As measured, Mg3La (Fm-3m) has a volume of 26.29 Å³/atom (diffraction). When D03 Mg3La is calculated with DFT-PBEsol, the volume is 25.6 Å³ per atom. When monoclinic Al3InMg2O8 (Cm, monoclinic) (ε_biax = -1.6% in the (100) plane) is calculated with PET-OMAD-S+D3(BJ) (machine-learned potential), the volume is 10.1 Å³ per atom. When unstrained Sn2Co3S2 (R-3m) is measured, the volume is 15.54 Å³/atom (diffraction). When shandite Sn2Co3S2 (ε_biax = +0.5% in the (0001) plane) is calculated with MACE-MPA-0 (machine-learned potential), the volume is 15.6 Å³ per atom. Experimentally, Ge (Fd-3m) has a volume of 22.64 Å³/atom (298 K, diffraction). When diamond-cubic Ge (Fd-3m, cubic) is calculated with DFT-PBEsol, the volume is 22.8 Å³ per atom. Experimentally, unstrained NiS (R3m) has a volume of 13.96 Å³/atom (diffraction). When cubic NiS (Fm-3m, cubic) (ε_biax = +0.5% in the (001) plane) is calculated with CHGNet 0.3.0 (machine-learned potential), the volume is 13.2 Å³ per atom. Experimentally, NiLuSb (F-43m) has a volume of 20.04 Å³/atom (diffraction). When half-Heusler NiLuSb (F-43m, cubic) is calculated with MACE-MPA-0 (machine-learned potential), the volume is 20.4 Å³ per atom. When cubic SnOS (P213, cubic) is calculated with DFT-PBE, the volume is 16.8 Å³ per atom. When monoclinic Ga2In4P3As3 (Cm, monoclinic) (ε_biax = -0.5% in the (001) plane) is calculated with DFT-PBE, the volume is 26.0 Å³ per atom. When orthorhombic Mo3WN4 (Fmm2, orthorhombic) (+0.8% axial strain in the [010] direction) is calculated with DFT-PBEsol, the volume is 10.0 Å³ per atom. We ran DFT-PBEsol on orthorhombic VTiSi4 (F222, orthorhombic) (ε_biax = -2% in the (100) plane) and found that its volume is 12.7 Å³ per atom. When cubic Laves phase Al2Lu is calculated with PET-MAD-S 1.6 (machine-learned potential), the volume is 19.2 Å³ per atom. When orthorhombic Ni2PtFe (Pmmm, orthorhombic) (ε_biax = -2.4% in the (001) plane) is calculated with EAM (force field), the volume is 11.3 Å³ per atom. We ran rigid-ion Morse (force field) on tetragonal TiSnBa2O6 (P4/mmm, tetragonal) (under an applied pressure of 4 GPa) and found that its volume is 13.1 Å³ per atom. When orthorhombic MoWN2 (Pnnm, orthorhombic) is calculated with DFT (r2SCAN) (remark: doubtful: the cells may differ in a second way, such as a distortion that only some of them made, so their differences needn't come from the stated change), the volume is 10.0 Å³ per atom. When NbMoCSi (Pmm2) is calculated with DFT (r2SCAN), the volume is 13.7 Å³ per atom. We ran DFT (LDA) on LaYS3 (P3m1) and found that its volume is 23.5 Å³ per atom.